First-principles data

Compound	Symmetry	Case	measured	Functional	Remark	Average volume per atom [Å³/atom]
VNi6Si	P4/mmm	-	-	PET-OMat-S (machine-learned potential)	-	11
HfW3C2N2	R-3m	-	-	DFT (r2SCAN)	-	11
C7H9N	Fdd2	at 2 GPa	C7H9N (Fdd2) at ambient pressure: volume = 9.48 Å³/atom (120 K, diffraction)	PET-OMat-S+D3(BJ) (machine-learned potential)	-	8
LiVIrAl	F-43m	-	-	DFT (r2SCAN)	-	13
Ti3Pd2PtIn3	P-62m	uniaxial strain ε = +3.6% along [0001]	-	HISS	doubtful	18
Mo7Co6	R-3m	uniaxial strain ε = +1.5% along [1-100]	-	hybrid DFT (HSE06)	-	13
Ti3VN4	Cmmm	(001)-plane biaxial strain: -2.25%	-	DFT (r2SCAN)	-	9
Sr2TaO4	I4/mmm	-	-	DFT (r2SCAN)	-	15
Hf2Nb2WC5	R3m	-	-	DFT (r2SCAN)	-	11
Co4Al3Si	P4/mmm	pressure: 2.5 GPa	-	DFT (LDA)	-	11
Ni4VSi3	Cmm2	-	-	DFT-PBEsol	-	11
Hf3Ta2VN6	P3m1	-	-	DFT-PBEsol	doubtful	11
Fe2PtAu3Ir2	Pmmm	(010)-plane biaxial strain: +1.6%	-	DFT-PBEsol	-	15
PdCd	Pm-3m	-	PdCd (P4/mmm): volume = 16.64 Å³/atom (diffraction)	PET-OMAD-S (machine-learned potential)	-	17
Ir2NiCuAl6	Amm2	pressure: 2.5 GPa	-	DFT (r2SCAN)	-	13
CoPt2Pd2	I4/mmm	at 15 GPa	-	DFT-PBEsol	-	13
NiRhAl2	Fm-3m	-	-	DFT (r2SCAN)	-	13
SnMoS4	Cm	-	-	optB88-vdW	-	21
YAgSn	P63mc	(0001)-plane biaxial strain: +3.6%	-	SevenNet-0 (machine-learned potential)	-	25
SO2	P42/mnm	-	SO2 (Aea2): volume = 18.45 Å³/atom (143 K, diffraction)	rev-vdW-DF2	-	10
Co3PtPdNi7	Pmmm	-	-	EAM (force field)	-	12
NiCo3Ge3Si	R3	-	-	DFT-PBEsol	-	12
C14H8S6	P21/c	pressure: 3 GPa	C14H8S6 (P21/c) at ambient pressure: volume = 13.42 Å³/atom (298 K, diffraction)	r²SCAN+D3(BJ)	-	11
Y2InC	P63/mmc	-	-	DFT (r2SCAN)	-	23
Ga5P4As	R-3m	-	-	MACE-MPA-0 (machine-learned potential)	-	17
Mg5FeNi2O8	P4/mmm	-	-	MACE-MPA-0 (machine-learned potential)	not the ground state	10
FrKNaP	P-3m1	-	-	hybrid DFT (HSE06)	-	40
Mg4TiSnO8	P-1	(001)-plane biaxial strain: -1.5%	-	DFT-PBEsol	-	12
CrCo5	Cmmm	-	-	MEAM (force field)	-	11
CrRu2Ir6	C2/m	-	-	DFT-PBEsol	-	14
Rh7Al	Fm-3m	(001)-plane biaxial strain: -1.5%	-	GFN1-xTB (tight binding)	-	13
CO2	Pbcn	at 4.5 GPa	CO2 (Pa-3) at ambient pressure: volume = 14.82 Å³/atom (150 K, diffraction)	r²SCAN+D3(BJ)	-	11